DFT results

Formula  Space group  System  experiment  Method  Remark  Result
F6 Hf1 Li2  P-31m  -  volume = 11.06 Å³/atom (293 K, diffraction)  r2SCAN meta-GGA  -  average volume per atom 10.9 Å^3/atom
MgSnO2  Imma  -  -  r²SCAN+D3(BJ)  -  average volume per atom 16.3 Å^3/atom
As1 Ba2 Cd2 F2 Sb1  P4mm  -  -  r2SCAN meta-GGA  -  mh* (harmonic average over directions) 0.371 m_0
GaB4NP4  R3m  -  -  RPA@r²SCAN  -  formation energy -0.13 eV/atom
F2 La2 O1 Se1  R-3m  -  -  SevenNet-0 (machine-learned potential)  -  polycrystalline shear modulus in the Voigt-Reuss-Hill approximation 34.65 GPa; Hill-averaged Young's modulus 90.84 GPa; C11 143.2 GPa; C12 76.09 GPa; C13 45.27 GPa; C33 114.3 GPa
tetragonal Cu3AsS4  -  +2.4% biaxial strain in the (100) plane  unstrained Cu3AsS4 (I-42m): band gap = 1.2 eV  DFT-LDA  -  theoretical energy band gap 0.00 eV
Ag1 Ca1 O2  P4/mmm  -  -  HSE06 hybrid DFT  -  theoretical energy band gap 0.00 eV
ordered NiGe0.5Si0.5  P4/nmm  -  -  r2SCAN meta-GGA  -  average volume per atom 12.2 Å^3/atom
C6 Cl4 S4  P2_1/c  -  -  rVV10  without LO-TO splitting  top zone-centre optical mode 1546 cm-1
Au1 Ba6 Cd1  I4/mmm  -  -  DFT (PBEsol)  -  theoretical energy band gap 0.00 eV
CsKCa2P2  P4mm  -  -  DFT-LDA  -  theoretical lowest direct bandgap 1.522 eV
Hf1 N2 Si1 Zr4  P-6m2  +2.4% biaxial strain in the (0001) plane  -  mBEEF  -  mean density of states in a window of roughly ±0.2 eV centred on EF 0.628 states/eV per atom